Calculated properties

* SrPtP (space group No. 198): DFT (r2SCAN) volume per atom 21.8 Å³ per atom
* CaThSc2Si2 (space group P4/nmm): DFT-PBEsol volume per atom 23.4 Å³ per atom
* Rb₁₀Cd₂O₇ (space group No. 2): DFT (r2SCAN) volume per atom 25.6 Å³ per atom
* ThRu₂GeP (space group No. 107): DFT (r2SCAN) volume per atom 17.4 Å³ per atom
* LiBa2LuSi2 (space group Pccm): r²SCAN+rVV10 volume per atom 29.4 Å³ per atom
* half-Heusler YPdSb: r²SCAN+rVV10 volume per atom 23.4 Å³ per atom
* FePt₇O₁₆ (space group No. 2): DFT (r2SCAN) volume per atom 10.7 Å³ per atom
* ordered Cs₀.₅K₀.₅SiH₃ (space group No. 166): DFT-PBE volume per atom 21.8 Å³ per atom
* PrZr₂F₁₁ (space group No. 72): DFT (r2SCAN) volume per atom 15.5 Å³ per atom [lab value: volume 15.02 Å³/atom (293 K, diffraction)]
* CIPS (CuInP₂S₆): DFT (r2SCAN) volume per atom 20.8 Å³ per atom
* K2NaSb (space group P63/mmc): DFT (r2SCAN) volume per atom 37.6 Å³ per atom
* LaAl (space group Cmcm): DFT-PBE volume per atom 29.5 Å³ per atom